compound; symmetry; case; method; remark; result; experiment
TaWC₂; Pmm2, #25; biaxially strained by +1% in the (001) plane; rSCAN; -; "density of electronic states g(E) within roughly 0.2 eV on either side of the Fermi level 0.609 states/eV per atom; mean Fermi speed 3.732 10⁵ m/s"; -
PbSiGe₂; Pmm2, #25; under uniaxial strain of +1.6% in the [100] direction, other dimensions fixed; TPSS; -; density of electronic states g(E) within roughly 0.2 eV on either side of the Fermi level 0.071 states/eV per atom; -
W3Nb3PtAg; Pmmm; -; r2SCAN meta-GGA; -; "density of electronic states g(E) within roughly 0.2 eV on either side of the Fermi level 0.921 states/eV per atom; G_Hill 57.71 GPa; aggregate Young's modulus Y (VRH) 160.0 GPa; Hill-averaged Poisson ratio 0.386; longitudinal wave speed c_L in a polycrystal 4.701 km s⁻¹; transverse sound velocity v_t of the polycrystalline aggregate 2.023 km s⁻¹"; -
SiSn; Cm, #8; under uniaxial strain of -3% in the [010] direction, other dimensions fixed; GGA-PBEsol; -; "density of electronic states g(E) within roughly 0.2 eV on either side of the Fermi level 0.113 states/eV per atom; total energy per atom referenced to zero strain 8.525 meV atom⁻¹; σ (uniaxial, tension positive) -3.318 GPa"; -
γ''-NbNi3; I4/mmm; -; GGA-PBE; -; "density of electronic states g(E) within roughly 0.2 eV on either side of the Fermi level 0.437 states/eV per atom; mean Fermi speed 3.886 10⁵ m/s; intraband plasma frequency ω_p (isotropic average) 4.073 eV; in-plane Drude plasma frequency 4.426 eV; c-axis Drude plasma frequency 3.256 eV; bulk resistivity × MFP, directional mean 13.65 10⁻¹⁶ Ω m²"; -
Ta₂NbSi₆; C222, #21; keeping the Ta₂NbGe₆ lattice; GGA-PBE; -; density of electronic states g(E) within roughly 0.2 eV on either side of the Fermi level 0.377 states/eV per atom; -
ScCu₂PS₂; I4/mmm, #139; [100] axis strained uniaxially by -3%; GGA-PBE; -; density of electronic states g(E) within roughly 0.2 eV on either side of the Fermi level 0.712 states/eV per atom; -
SrCaCu₂Se₄; P4/mmm, #123; -; DFT-LDA; -; density of electronic states g(E) within roughly 0.2 eV on either side of the Fermi level 0.324 states/eV per atom; -
TaAl; P4/mmm, #123; [001] axis strained uniaxially by +2%; GGA-PBEsol; doubtful; density of electronic states g(E) within roughly 0.2 eV on either side of the Fermi level 0.341 states/eV per atom; -
Ni₂InSb; P2₁, #4; -; DFT-LDA; -; density of electronic states g(E) within roughly 0.2 eV on either side of the Fermi level 0.447 states/eV per atom; -
BiMnTe₃; C2/m, #12; -; r2SCAN+rVV10; -; "density of electronic states g(E) within roughly 0.2 eV on either side of the Fermi level 0.190 states/eV per atom; highest spin magnetic moment among all atomic sites 3.490 Bohr magnetons"; -
double perovskite Ba₂CoMoO₆; -; -; RPBE; -; "density of electronic states g(E) within roughly 0.2 eV on either side of the Fermi level 0.489 states/eV per atom; spin polarisation near the Fermi level -100 %; highest spin magnetic moment among all atomic sites 2.561 Bohr magnetons"; ordered moment 2 μB (for Co, 4 K, neutron diffraction)
Na₂PbSn; P6₃/mmc, #194; -; BLYP; doubtful; density of electronic states g(E) within roughly 0.2 eV on either side of the Fermi level 0.379 states/eV per atom; -
MoB4; Immm; +2% biaxial strain in the (001) plane, other dimensions held; r2SCAN meta-GGA; -; density of electronic states g(E) within roughly 0.2 eV on either side of the Fermi level 0.086 states/eV per atom; -
AgLiCuS2; I-4m2; -; SCAN; -; density of electronic states g(E) within roughly 0.2 eV on either side of the Fermi level 0.549 states/eV per atom; -
FeSi; P213; on the lattice of OsSi; GGA-PBEsol; -; "density of electronic states g(E) within roughly 0.2 eV on either side of the Fermi level 0.922 states/eV per atom; spin polarisation near the Fermi level -75.09 %; G_Hill 58.82 GPa; aggregate Young's modulus Y (VRH) 126.4 GPa; elastic constant C11 101.1 GPa; elastic constant C12 23.67 GPa"; unstrained FeSi (P213): shear modulus 116.5 GPa (ultrasonic interferometry with synchrotron X-rays), Young's modulus 312 GPa (polycrystal, 273 K, flexural resonance), C11 346.3 GPa (single crystal, 6.5 K, ultrasonic pulse-echo), C12 112.9 GPa (single crystal, 292.8 K, ultrasonic pulse-echo)